First-principles data

## Bi12TiO20 (I23)
r2SCAN0 results
calculated E_g: 4.6 eV
expt.: band gap 3.1 eV (optical absorption edge)

## cubic V2FeO4
PBE0 results
calculated E_g: 3.0 eV